r2SCAN gives 6H-SiC (ε_biax = +1% in the (11-20) plane) a static ε_r of 10. When unstrained SiC (6H, P63mc) is measured, the static permittivity is 10.2 (low frequency).

PBEsol gives Be3Zn2SeTe4 (space group R3m) (-0.75% uniaxial strain along [11-20]) (remark: doubtful) a static ε_r of 10.

r2SCAN gives RbScSe₂ (space group R-3m, no. 166) a static ε_r of 14.

r2SCAN predicts that NaAg₃HfS₄ (space group P-43m, no. 215) has a static ε_r of 7.

PBEsol gives BaGeF₆ (space group Fm-3m, no. 225) a static ε_r of 5.

r2SCAN predicts that CdN₆ (space group C2, no. 5) (under 15 GPa pressure) has a static ε_r of 15.

LDA gives TiSn₂O₆ (space group P-31m, no. 162) a static ε_r of 28.

PBEsol gives TeSe3O (space group P1) a static ε_r of 29.

PBEsol predicts that Ba₆Te₂S₃Se (space group C2, no. 5) has a static ε_r of 16.

PBEsol gives scheelite-type CaWO₄ (+1.5% shear deformation between [001] and [110]) a static ε_r of 12. When unstrained CaWO4 (I41/a) is measured, the static permittivity is 10.7 (powder, microwave permittivity measurement).

r2SCAN gives Ba₄N₂HI (space group R-3m, no. 166) a static ε_r of 56.

PBEsol gives Ba₄BiAs₃O₁₀ (space group P1, no. 1) (with the lattice vectors of Ba₄BiSb₃O₁₀) a static ε_r of 19.